{"compound": "orthorhombic ordered Sn0.5Si0.5O2 (100) surface", "space_group": "Pmn2_1", "system": "film 8.9 angstroms in thickness", "method": "DFT-PBE", "calculated E_g [eV]": 0.36}
{"compound": "YGe3", "space_group": "Cmcm", "method": "DFT-PBEsol", "calculated E_g [eV]": 0.00}
{"compound": "Ta2O5", "space_group": "Cmmm", "system": "(010) surface, 19.5 Å film", "method": "HSE06@PBE", "calculated E_g [eV]": 2.85, "observed": "bulk Ta2O5 (phase not stated): band gap 3.85 eV (crystalline)"}
{"compound": "SnPt2SSe5", "space_group": "Cm", "system": "sheet, 1 layer", "method": "PBE+D3(BJ)", "calculated E_g [eV]": 1.01}
{"compound": "trigonal Al3As2Sb (11-20) surface", "space_group": "P3m1", "system": "film 6.2 angstroms in thickness", "method": "DFT-PBE", "remark": "doubtful: the gap is so narrow that the bands may be crossed or inverted", "calculated E_g [eV]": 0.09}
{"compound": "monoclinic Ni3Sn2Sb2 (001) surface", "space_group": "C2/m", "system": "film 10.2 angstroms in thickness", "method": "vdW-DF-cx", "calculated E_g [eV]": 0.00}
{"compound": "rhombohedral ordered Ga0.4Al0.6As0.6Sb0.4 (11-20) surface", "space_group": "R3m", "system": "film 4.2 angstroms in thickness", "method": "DFT-PBE", "calculated E_g [eV]": 1.53}
{"compound": "hexagonal ZnTe (11-20) surface", "space_group": "P6_3mc", "system": "film 8.5 angstroms in thickness", "method": "HSE06@PBE", "calculated E_g [eV]": 2.97, "observed": "ZnTe (P63mc): optical gap 3.13 eV (nanostructure, 1.5 nm, (11-20) face, UV-Vis absorption)"}
{"compound": "CdO", "system": "(110)-cut slab, ≈14-Å-thick layer", "method": "HSE06@PBE", "calculated E_g [eV]": 1.02}
{"compound": "orthorhombic In3P2Sb (010) surface", "space_group": "Imm2", "system": "film 19.3 angstroms in thickness", "method": "DFT (r2SCAN)", "calculated E_g [eV]": 0.64}
{"compound": "rutile HfO2 (001) surface", "system": "film 6.4 angstroms in thickness", "method": "revTPSS", "calculated E_g [eV]": 4.42, "observed": "bulk HfO2 (monoclinic, P21/c): band gap 5.8 eV"}
{"compound": "In2GaSbAs2", "space_group": "P3m1", "system": "(11-20) surface, 4.4 Å film", "method": "HSEsol", "calculated E_g [eV]": 1.90}
{"compound": "wurtzite MgTe", "method": "DFT (r2SCAN)", "calculated E_g [eV]": 3.20, "observed": "band gap 3.49 eV (β, wurtzite, direct)"}
{"compound": "rutile GeO2 (001) surface", "space_group": "P4_2/mnm", "system": "film 7.3 angstroms in thickness", "method": "DFT-PBE", "calculated E_g [eV]": 0.47, "observed": "bulk GeO2 (rutile, P42/mnm): band gap 4.6 eV (single crystal, spectroscopic ellipsometry)"}
{"compound": "orthorhombic PtNiSi2 (100) surface", "space_group": "Pmn2_1", "system": "film 10.5 angstroms in thickness", "method": "DFT-PBE", "calculated E_g [eV]": 0.00}
{"compound": "WMoS3Se", "space_group": "Cm", "method": "vdW-DF-cx", "calculated E_g [eV]": 0.79}
{"compound": "Ni2In3", "system": "(0001)-cut slab, approximately 11 Å thick, with Ag on the outermost In sites", "method": "rVV10", "calculated E_g [eV]": 0.00}
{"compound": "orthorhombic ZrSi3O8", "space_group": "Cmmm", "method": "DFT-PBEsol", "calculated E_g [eV]": 2.88}
{"compound": "tetragonal VSb2 (101) surface", "space_group": "I4/mcm", "system": "film 6.3 angstroms in thickness", "method": "DFT (LDA)", "calculated E_g [eV]": 0.00}
{"compound": "monoclinic ordered Al0.5In0.25Ga0.25N", "space_group": "Pm", "method": "DFT (r2SCAN)", "calculated E_g [eV]": 2.17}
{"compound": "TiRuNiAl", "space_group": "P4mm", "system": "(110) surface, 6.4 Å film", "method": "DFT-PBE", "calculated E_g [eV]": 0.00}
{"compound": "TaWMo", "space_group": "P3m1", "system": "(11-20) surface, 9.1 Å film", "method": "rev-vdW-DF2", "calculated E_g [eV]": 0.00}
{"compound": "orthorhombic CoCuSi2 (100) surface", "space_group": "Pmn2_1", "system": "film 6.8 angstroms in thickness", "method": "DFT-PBEsol", "calculated E_g [eV]": 0.00}
{"compound": "cristobalite-like GeSe2 (110) surface", "space_group": "I-42d", "system": "film 8.1 angstroms in thickness", "method": "DFT (LDA)", "calculated E_g [eV]": 1.41, "observed": "bulk GeSe2 (amorphous): optical gap 2.18 eV (298 K, Tauc gap)"}